First-principles data

Ga4As3Sb (Amm2) by LDA => volume 23.5 Å³/atom
Al$_3$CuCo$_2$W$_2$ (Pmmm, orthorhombic), pressurized to 12 GPa by PBEsol => volume 12.4 Å³/atom
chromium nitride (CrN) (I4/mmm, tetragonal), +2.4% (001) biaxial strain by MACE-MPA-0 (machine-learned potential) => volume 9.0 Å³/atom [measured: unstrained CrN (Fm-3m): volume = 8.92 Å³/atom (diffraction)]
silver antimony sulfide (AgSbS$_2$) (R3m, rhombohedral) by PET-OMat-S (machine-learned potential) => volume 24.2 Å³/atom [measured: AgSbS2 (C2/c): volume = 23.17 Å³/atom (diffraction)]
ZrTi3N4Cl4 (Cmm2) by vdW-DF-cx => volume 17.5 Å³/atom
hcp technetium, pressurized to 20 GPa by PBEsol => volume 13.2 Å³/atom [measured: Tc (P63/mmc) at ambient pressure: volume = 14.30 Å³/atom (diffraction)]
Si$_4$Ge$_3$Sn (Cm, monoclinic), [010] axis strained uniaxially by +1.6% by PET-MAD-S 1.6 (machine-learned potential) => volume 22.9 Å³/atom
Ni6Si2Ge (P-6), at 10 GPa by SevenNet-l3i5 (machine-learned potential) => volume 10.9 Å³/atom
In$_4$P$_3$N (P-43m, cubic) by LDA => volume 22.2 Å³/atom
Al$_2$Cu$_3$Pt$_3$ (R-3m, rhombohedral) by PET-OMat-S (machine-learned potential) => volume 14.4 Å³/atom
InBiH$_6$ (P4/mmm, tetragonal), P4/mmm configuration, 33% heteroatomic pairs by PBEsol => volume 16.0 Å³/atom
Ni$_4$PtFe$_3$ (R-3m, rhombohedral), +1.5% (0001) biaxial strain by PBEsol => volume 11.7 Å³/atom